At the BLYP level, a (111) film of Na2S (t ≈ 11 Å, outermost Na atoms replaced with Li) shows a theoretical smallest direct gap of 2.949 eV. At the revPBE level, the (100) facet of β-Ga2O3 (17.9 Å slab) shows a theoretical smallest direct gap of 2.341 eV. In the lab, bulk Ga2O3 (β, C2/m) shows a smallest direct gap of 4.9 eV (ARPES). According to vdW-DF, the (110) facet of cubic CdTe (9.1 Å slab) has a theoretical smallest direct gap of 1.655 eV. When bulk CdTe (cubic, F-43m) is measured, the band gap is 1.45 eV. According to PBE, the (001) surface of rock-salt AgCl (space group Fm-3m) (10.9 Å film) has a theoretical smallest direct gap of 2.227 eV. Experiment gives bulk AgCl (Fm-3m) a smallest direct gap of 5.15 eV (single crystal, direct transition at zone centre). At the PBEsol level, a sheet of MoO3-II (number of layers: 2) shows a theoretical smallest direct gap of 2.490 eV. In the lab, MoO3 (orthorhombic alpha-MoO3, Pnma) shows a smallest direct gap of 3.2 eV (nanostructure, diffuse reflectance spectroscopy). At the HSE06@PBE level, the (010) facet of ordered Sn0.5Ge0.5S (space group Cm) (3.9 Å slab) shows a theoretical smallest direct gap of 2.034 eV. At the HSE06@PBE level, the (010) facet of ordered Ga0.5Al0.5N (space group Pmc21) (11.0 Å slab) shows a theoretical smallest direct gap of 3.456 eV. According to LDA, a (001) film of BaCl2 (t ≈ 9 Å, outermost Cl atoms replaced with F) has a theoretical smallest direct gap of 4.823 eV.